Calculations on CrCo4Ga2Si (space group P4/mmm) with r²SCAN yield a largest atomic moment of 1.82 μB, a magnetisation of 0.59 T, a size of the spin polarisation at Fermi level of 49 % and a lead of parallel spins over the best other order of 16.9 meV per magnetic atom.
Calculations on KSrTiOsO6 (space group F-43m) with r2SCAN+rVV10 yield a largest atomic moment of 1.09 μB, a magnetisation of 0.00 T and a size of the spin polarisation at Fermi level of 0.0 %.
Calculations on Cl6 Li1 Ti2 (space group P-31m) with rev-vdW-DF2 (remark: the magnetic order is undecided) yield a largest atomic moment of 1.11 μB, a magnetisation of 0.19 T and a lead of parallel spins over the best other order of 1 meV per magnetic atom.
Calculations on As1 Li1 Mn2 Te1 (space group P4/nmm) with r2SCAN+rVV10 yield a largest atomic moment of 4.05 μB, a magnetisation of 0.00 T and a lead of parallel spins over the best other order of -404.2 meV per magnetic atom.
Calculations on ZrCl3 (space group Cmcm) with r2SCAN+D4 yield a largest atomic moment of 0.54 μB and a magnetisation of 0.12 T.
Calculations on cesium nickel chloride (space group P6_3/mmc) with r2SCAN+U+rVV10 yield a largest atomic moment of 1.67 μB, a magnetisation of 0.00 T and a lead of parallel spins over the best other order of -4 meV per magnetic atom. Experimentally, it has an ordered moment of 1.05 μB (for Ni, extrapolated to 0 K).
Calculations on Na3 Ni4 O8 (space group P1) with r2SCAN+U (remark: the magnetic order is undecided) yield a largest atomic moment of 0.98 μB, a magnetisation of 0.00 T and a lead of parallel spins over the best other order of -3 meV per magnetic atom.
With HSE06+D3, we obtain for chromium(II) sulfide (space group I4/m) a largest atomic moment of 3.29 μB and a magnetisation of 0.00 T. In experiments on CrS (monoclinic, C2/c), the ordered moment is 3.4 μB (for Cr, neutron diffraction).